Simulation summary

Within PET-MAD-S 1.6 (machine-learned potential), BaMgAg2In (space group I-4m2) is found to have a Hill shear modulus of 13.46 GPa, a Young's modulus (Voigt–Reuss–Hill average) of 36.84 GPa, an elastic tensor component C11 of 60.87 GPa, an elastic tensor component C12 of 35.82 GPa, an elastic tensor component C13 of 42.75 GPa and an elastic tensor component C33 of 57.12 GPa. HfZn₃Mg₃O₈ (space group C2/m, monoclinic) was studied in SevenNet-l3i5 (machine-learned potential), where its Hill shear modulus equals 53.44 GPa, its Young's modulus (Voigt–Reuss–Hill average) equals 141.4 GPa, its ν_VRH equals 0.323, its longitudinal wave velocity of the polycrystalline aggregate equals 5.942 km s⁻¹, its S-wave velocity of the polycrystalline material equals 3.041 km s⁻¹ and its elastic-constant Debye temperature TD equals 455.7 K. Within PET-MAD-S 1.6 (machine-learned potential), InZnF₅ (space group C2/c, monoclinic) is found to have a Hill shear modulus of 34.56 GPa, a Young's modulus (Voigt–Reuss–Hill average) of 92.95 GPa, a ν_VRH of 0.345, a longitudinal wave velocity of the polycrystalline aggregate of 5.479 km s⁻¹, a S-wave velocity of the polycrystalline material of 2.667 km s⁻¹ and an elastic-constant Debye temperature TD of 375.3 K. Al₄Sc₃Ge₂ (space group P6̄2m, hexagonal) was studied in SevenNet-l3i5 (machine-learned potential), where its Hill shear modulus equals 30.87 GPa, its Young's modulus (Voigt–Reuss–Hill average) equals 82.15 GPa, its elastic tensor component C11 equals 116.9 GPa, its elastic tensor component C12 equals 60.06 GPa, its elastic tensor component C13 equals 60.69 GPa and its elastic tensor component C33 equals 131.5 GPa. Within PET-OMat-S (machine-learned potential), MnMo₃ (space group Cmmm, orthorhombic) is found to have a Hill shear modulus of 96.93 GPa, a Young's modulus (Voigt–Reuss–Hill average) of 250.2 GPa, a ν_VRH of 0.291, a longitudinal wave velocity of the polycrystalline aggregate of 5.822 km s⁻¹, a S-wave velocity of the polycrystalline material of 3.162 km s⁻¹ and an elastic-constant Debye temperature TD of 428.9 K. Within MACE-MPA-0 (machine-learned potential), Al₂Ga₂In₂Sb₅As (space group P1, triclinic) is found to have a Hill shear modulus of 22.58 GPa, a Young's modulus (Voigt–Reuss–Hill average) of 58.46 GPa, a largest normal-mode wavenumber at the simulation cell's Brillouin-zone center of 298.6 cm⁻¹, a mixing energy relative to InGaAlAs₃ and InGaAlSb₃ in the Cc structure of 9.500 meV atom⁻¹, a ν_VRH of 0.294 and a Vickers hardness (empirical model) of 3.410 GPa. Within PET-OMAD-S (machine-learned potential), MgHg2ZnSe4 (space group R3m) is found to have a Hill shear modulus of 15.42 GPa, a Young's modulus (Voigt–Reuss–Hill average) of 42.02 GPa, an elastic tensor component C11 of 75.37 GPa, an elastic tensor component C12 of 39.91 GPa, an elastic tensor component C13 of 36.13 GPa and an elastic tensor component C33 of 84.27 GPa. Within PET-OMat-S (machine-learned potential), V₂ScB₆ (space group P6/mmm, hexagonal) is found to have a Hill shear modulus of 221.7 GPa, a Young's modulus (Voigt–Reuss–Hill average) of 510.2 GPa, an elastic tensor component C11 of 603.1 GPa, an elastic tensor component C12 of 79.83 GPa, an elastic tensor component C13 of 116.6 GPa and an elastic tensor component C33 of 390.5 GPa. Within r²SCAN, InAgCd₂S₄ (space group Cm, monoclinic) is found to have a Hill shear modulus of 15.65 GPa, a Young's modulus (Voigt–Reuss–Hill average) of 43.04 GPa, a ν_VRH of 0.375, a longitudinal wave velocity of the polycrystalline aggregate of 4.054 km s⁻¹ and a S-wave velocity of the polycrystalline material of 1.811 km s⁻¹. Ga2Al2Te5Se (space group Cm) was studied in MACE-MPA-0+D3(BJ) (machine-learned potential), where its Hill shear modulus equals 16.53 GPa, its Young's modulus (Voigt–Reuss–Hill average) equals 42.42 GPa, its largest normal-mode wavenumber at the simulation cell's Brillouin-zone center equals 262.6 cm⁻¹, its mixing energy relative to GaAlSe₃ and GaAlTe₃ in the Cmc21 structure equals 8.997 meV atom⁻¹ and its ν_VRH equals 0.283. InZrSc₂ (space group Pmmm, orthorhombic) was studied in PET-OMat-S (machine-learned potential), where its Hill shear modulus equals 29.76 GPa, its Young's modulus (Voigt–Reuss–Hill average) equals 77.42 GPa, its ν_VRH equals 0.301, its longitudinal wave velocity of the polycrystalline aggregate equals 4.439 km s⁻¹, its S-wave velocity of the polycrystalline material equals 2.370 km s⁻¹ and its elastic-constant Debye temperature TD equals 276.4 K. zircon-type HfSiO₄ was studied in PET-OMAD-S (machine-learned potential), where its Hill shear modulus equals 107.6 GPa, its Young's modulus (Voigt–Reuss–Hill average) equals 278.0 GPa, its elastic tensor component C11 equals 418.2 GPa, its elastic tensor component C12 equals 63.46 GPa, its elastic tensor component C13 equals 147.3 GPa and its elastic tensor component C33 equals 471.8 GPa. When it is measured, the Young's modulus is 297 GPa (powder, nanoindentation). BaSbAs (space group P21/m) was studied in SevenNet-0 (machine-learned potential), where its Hill shear modulus equals 11.10 GPa, its Young's modulus (Voigt–Reuss–Hill average) equals 29.62 GPa, its ν_VRH equals 0.334, its longitudinal wave velocity of the polycrystalline aggregate equals 2.834 km s⁻¹, its S-wave velocity of the polycrystalline material equals 1.415 km s⁻¹ and its elastic-constant Debye temperature TD equals 146.8 K. Ti2NbMg (space group P4/mmm) was studied in PET-OMat-S (machine-learned potential), where its Hill shear modulus equals 24.68 GPa, its Young's modulus (Voigt–Reuss–Hill average) equals 66.06 GPa, its elastic tensor component C11 equals 110.5 GPa, its elastic tensor component C12 equals 76.99 GPa, its elastic tensor component C13 equals 64.16 GPa and its elastic tensor component C33 equals 60.10 GPa. Within PET-OMAD-S (machine-learned potential), TiWGeSi₃ (space group P4/mmm, tetragonal) is found to have a Hill shear modulus of 109.9 GPa, a Young's modulus (Voigt–Reuss–Hill average) of 269.0 GPa, an elastic tensor component C11 of 247.8 GPa, an elastic tensor component C12 of 145.4 GPa, an elastic tensor component C13 of 91.22 GPa and an elastic tensor component C33 of 311.8 GPa. Within PET-OMAD-S (machine-learned potential), ScAgTe2 (space group P-3m1) is found to have a Hill shear modulus of 24.36 GPa, a Young's modulus (Voigt–Reuss–Hill average) of 64.10 GPa, an elastic tensor component C11 of 90.18 GPa, an elastic tensor component C12 of 39.63 GPa, an elastic tensor component C13 of 44.02 GPa and an elastic tensor component C33 of 85.95 GPa. PdRh3Co6 (space group Amm2) was studied in PET-OMat-S (machine-learned potential), where its Hill shear modulus equals 99.65 GPa, its Young's modulus (Voigt–Reuss–Hill average) equals 252.4 GPa, its largest normal-mode wavenumber at the simulation cell's Brillouin-zone center equals 238.4 cm⁻¹, its mixing energy relative to Rh₂Co₃ and Pd₂Co₃ in the I4/mmm structure equals 17.34 meV atom⁻¹, its ν_VRH equals 0.267 and its longitudinal wave velocity of the polycrystalline aggregate equals 5.513 km s⁻¹. HgMgLiSb (space group F4̄3m, cubic) was studied in GGA-PBEsol, where its Hill shear modulus equals 25.73 GPa, its Young's modulus (Voigt–Reuss–Hill average) equals 64.92 GPa, its elastic tensor component C11 equals 96.15 GPa, its elastic tensor component C12 equals 20.04 GPa and its elastic tensor component C44 equals 19.70 GPa. ordered CSi₁.₅Ge₂.₅ (space group R3m, rhombohedral) was studied in GGA-PBEsol, where its Hill shear modulus equals 57.72 GPa, its Young's modulus (Voigt–Reuss–Hill average) equals 143.9 GPa, its elastic tensor component C11 equals 159.1 GPa, its elastic tensor component C12 equals 55.15 GPa, its elastic tensor component C13 equals 50.15 GPa and its elastic tensor component C33 equals 235.0 GPa. Within r²SCAN, PbPdTi₆ (space group Pm3̄, cubic) is found to have a Hill shear modulus of 66.14 GPa, a Young's modulus (Voigt–Reuss–Hill average) of 169.6 GPa, an elastic tensor component C11 of 237.4 GPa, an elastic tensor component C12 of 75.65 GPa, an elastic tensor component C44 of 57.80 GPa and a ν_VRH of 0.282. Within MACE-MPA-0 (machine-learned potential), LuBaO₆I (space group P312, trigonal) is found to have a Hill shear modulus of 33.28 GPa, a Young's modulus (Voigt–Reuss–Hill average) of 86.46 GPa, an elastic tensor component C11 of 150.4 GPa, an elastic tensor component C12 of 76.35 GPa, an elastic tensor component C13 of 32.41 GPa and an elastic tensor component C33 of 95.46 GPa. Within MACE-MPA-0 (machine-learned potential), PtPd₃Si₂ (space group I4̄2d, tetragonal) is found to have a Hill shear modulus of 46.65 GPa, a Young's modulus (Voigt–Reuss–Hill average) of 126.8 GPa, a largest normal-mode wavenumber at the simulation cell's Brillouin-zone center of 361.4 cm⁻¹, a ν_VRH of 0.359, a longitudinal wave velocity of the polycrystalline aggregate of 4.593 km s⁻¹ and a S-wave velocity of the polycrystalline material of 2.151 km s⁻¹. Within GGA-PBEsol, ordered In₀.₈Al₀.₂Sb (space group R3m, rhombohedral) is found to have a Hill shear modulus of 21.91 GPa, a Young's modulus (Voigt–Reuss–Hill average) of 56.47 GPa, an elastic tensor component C11 of 77.60 GPa, an elastic tensor component C12 of 30.17 GPa, an elastic tensor component C13 of 25.44 GPa and an elastic tensor component C33 of 83.22 GPa. AgPd₂V (space group P4/mmm, tetragonal) was studied in PET-OMat-S (machine-learned potential), where its Hill shear modulus equals 50.67 GPa, its Young's modulus (Voigt–Reuss–Hill average) equals 134.9 GPa, its elastic tensor component C11 equals 220.6 GPa, its elastic tensor component C12 equals 62.00 GPa, its elastic tensor component C13 equals 112.5 GPa and its elastic tensor component C33 equals 181.7 GPa.